{"compound": "B2 CoGa", "space_group": "Pm-3m", "method": "PBEsol+DMFT", "long-time d-shell moment in the paramagnet (maximum over sites) [μ_B]": 0.210, "max. d-shell μ_inst [μ_B]": 1.371, "QP mass enhancement": 1.482}
{"compound": "SrMg2P2", "space_group": "P-3m1, no. 164", "method": "MS2", "mean atomic volume [Å^3/atom]": 23.1}
{"compound": "MgTaCu2", "space_group": "P4/mmm, no. 123", "method": "HSE06", "remark": "without LO-TO splitting", "highest phonon wavenumber at q = 0 (without LO–TO splitting) [cm-1]": 256}
{"compound": "Zn2Si2PAs3", "space_group": "C2, no. 5", "method": "r²SCAN+D4", "lowest optical phonon frequency at Γ (imaginary shown as negative) [cm-1]": 85.66, "ε∞ (isotropic average)": 10.53, "n∞ (orientational average)": 3.244}
{"compound": "InAl2PAs2", "space_group": "I-4m2, no. 119", "method": "PBEsol", "formation energy [eV/atom]": -0.37}
{"compound": "SnZnSe2", "space_group": "Pmmn", "method": "r²SCAN+rVV10", "remark": "doubtful: the gap is so narrow that the bands may be crossed or inverted", "computed lowest direct bandgap [eV]": 0.679}
{"compound": "ScAlN2", "space_group": "P4/nmm, no. 129", "method": "MS-PBEl", "mean atomic volume [Å^3/atom]": 10.2}
{"compound": "ZrSc2Pt3Pd3In3", "space_group": "Imm2, no. 44", "system": "(100) biaxial strain, ε = +2%", "method": "r2SCAN", "lowest optical phonon frequency at Γ (imaginary shown as negative) [cm-1]": 35.52}
{"compound": "MgCdO2", "space_group": "R3m, no. 160", "method": "evGW@r²SCAN", "computed lowest direct bandgap [eV]": 2.743}
{"compound": "ScTiP2", "space_group": "I41/amd, no. 141", "method": "r2SCAN", "density of states within about 0.2 eV of the Fermi energy [states/eV per atom]": 0.442}
{"compound": "VAu2", "space_group": "I4/mmm, no. 139", "method": "SCAN+rVV10", "remark": "not the ground state", "density of states within about 0.2 eV of the Fermi energy [states/eV per atom]": 0.603, "Fermi-surface average of vF [10⁵ m/s]": 3.630, "spin polarization near the Fermi level [%]": 58.77, "largest local magnetic moment (spin contribution) [μ_B]": 1.979}
{"compound": "ZnSeSC2O6F6", "space_group": "R3, no. 146", "method": "rVV10", "formation energy [eV/atom]": -1.30}
{"compound": "In4PNSb2", "space_group": "Amm2, no. 38", "method": "r2SCAN", "formation energy [eV/atom]": 0.00}
{"compound": "CsAlC2S5O", "space_group": "P1, no. 1", "method": "PBEsol", "bulk elastic modulus [GPa]": 29}
{"compound": "MgCd3Te4", "space_group": "Pmm2", "system": "+3.6% shear strain between [001] and [010]", "method": "HSE06", "remark": "without LO-TO splitting", "highest phonon wavenumber at q = 0 (without LO–TO splitting) [cm-1]": 251}
{"compound": "LaZnPO", "space_group": "R-3m, no. 166", "method": "PBEsol", "elastic-constant Debye temperature TD [K]": 382.8}
{"compound": "Al3Pb", "space_group": "Pm-3m, no. 221", "method": "PET-OMAD-S (machine-learned potential)", "mean atomic volume [Å^3/atom]": 20.4}
{"compound": "MgAl2S4", "space_group": "R-3m, no. 166", "method": "HSE06+D3(BJ)", "mean atomic volume [Å^3/atom]": 19.7, "observed": "MgAl2S4 (Pnma): volume = 19.10 Å³/atom (diffraction)"}
{"compound": "Zn6SeO5", "space_group": "P31m, no. 157", "method": "PBEsol", "mean atomic volume [Å^3/atom]": 13.1}
{"compound": "Ca2Co4B4ON", "space_group": "Cmmm, no. 65", "method": "CHGNet 0.3.0 (machine-learned potential)", "remark": "without LO-TO splitting", "highest phonon wavenumber at q = 0 (without LO–TO splitting) [cm-1]": 1062}
{"compound": "Cu2ZnSiS2Se2", "space_group": "Fmm2, no. 42", "system": "(001) biaxial strain, ε = -2%", "method": "PBEsol", "lowest optical phonon frequency at Γ (imaginary shown as negative) [cm-1]": 68.84}
{"compound": "Sc2HfO5", "space_group": "C2/c, no. 15", "method": "AM05", "remark": "doubtful", "me* [mₑ]": 1.70}
{"compound": "Pt5Sn2", "space_group": "P4/mmm", "method": "OFR2", "density of states within about 0.2 eV of the Fermi energy [states/eV per atom]": 0.204}
{"compound": "SrHfN2", "space_group": "P4/nmm, no. 129", "method": "optB88-vdW", "formation energy [eV/atom]": -1.76}